[DFT-HSE06] Bi3 Se3 Te1 in P21/m, no. 11: calculated VBM–CBM gap = 0.00 eV
[HSE12] hafnium disulphide in R-3m, no. 166, 2D sheet, 2-layer: calculated VBM–CBM gap = 2.30 eV [measured: bulk HfS2 (CdI2-type layered hexagonal, P-3m1): band gap = 2.01 eV (single crystal, 300 K, optical absorption)]
[r2SCAN+D3(BJ)-ATM+SOC] platinum monoboride (1 0 0) in I4/mmm, no. 139, 3.8 Å thick: calculated VBM–CBM gap = 0.00 eV
[DFT-PBEsol] ZrMn6AlSn5 in P-6m2: calculated VBM–CBM gap = 0.00 eV
[HISS] Cu4Sn3Pb5 in P-43m: calculated VBM–CBM gap = 0.00 eV
[HISS] CaAl4 in I4/mmm, (100) surface, 10.7 Å film: calculated VBM–CBM gap = 0.00 eV
[DFT-PBEsol] TiTaZnC, (11-20) film, about 9 Å thick (on the ordered crystal's own axes), with Hf for the outermost Ti: calculated VBM–CBM gap = 0.00 eV
[rev-vdW-DF2] ordered Hf0.5Ti0.5Ag in P4mm, no. 99: calculated VBM–CBM gap = 0.00 eV
[HISS+SOC] CaLaAuZn in F-43m, (110) surface, 7.7 Å film: calculated VBM–CBM gap = 0.00 eV
[DFT-HSE06] Au7 Pd5, (100)-oriented film, ~13 Å thick ({10-12} of the parent hexagonal lattice), outermost Au replaced by Ag: calculated VBM–CBM gap = 0.00 eV
[DFT-PBEsol] Ag2 Au1 (1 0 0) in Immm, no. 71, 5.7 Å thick: calculated VBM–CBM gap = 0.00 eV
[DFT-r2SCAN] Ga1 Li1 Pt1 Zr1 (1 1 0) in F-43m, no. 216, 8.9 Å thick: calculated VBM–CBM gap = 0.00 eV
[DFT-r2SCAN] V2FePt6 in P-62m, (10-10) surface, 12.7 Å film (remark: not the ground state): calculated VBM–CBM gap = 0.00 eV
[DFT (LDA)] Hf2 Ir1 Si2 (1 0 0) in P4/mbm, no. 127, 9.3 Å thick: calculated VBM–CBM gap = 0.00 eV
[DFT-HSE06] Pt2 Rh2 Ti3 (0 0 1) in C2/m, no. 12, 12.6 Å thick: calculated VBM–CBM gap = 0.00 eV
[DFT-HSE06] Bi2Si2O7 in C2/m: calculated VBM–CBM gap = 3.50 eV